* α-quartz SiO2 in P3_121, trigonal: rSCAN (remark: doubtful: it includes the strain energy of another functional's geometry) energy relative to the P6222 structure -14.44 meV/atom
* NiAs-type MoN, -1% uniaxial strain along [1-100]: PBE mean transverse strain 0.244 %
* tetragonal ZrPdPb2 in P4/nmm, tetragonal: PET-MAD-S 1.6 (machine-learned potential) formation energy -0.33 eV per atom
* orthorhombic Hf2VTiO8 in C222, orthorhombic: HSE06 magnetic moment 0.08 μB per atom
* rhombohedral LiScS2 in R-3m, rhombohedral, -3% biaxial strain in the (0001) plane, other dimensions held: PBE+D3(BJ)-ATM lowest optical phonon at the zone centre (negative if imaginary) 219.4 cm⁻¹
* hexagonal LaNi2Zn in P6_3/mmc, hexagonal, +1.5% biaxial strain in the (10-10) plane: PBE lattice constant c 16.74 Å, density 7.890 g/cm³, mean distance to the nearest neighbour 2.661 Å, shortest distance from Ni to its first shell of neighbours 2.535 Å, longest distance from Ni to its first shell of neighbours 2.685 Å, strain normal to the (10-10) plane -1.319 %
* YAgSTe in Pmm2, +2% biaxial strain in the (001) plane: LDA (remark: doubtful: the gap is so narrow that the bands may be crossed or inverted) theoretical smallest direct gap 0.545 eV
* NiAs-type TiTe in P63/mmc: PBE volume 21.5 Å³ per atom; vs expt.: volume = 20.34 Å³/atom (diffraction)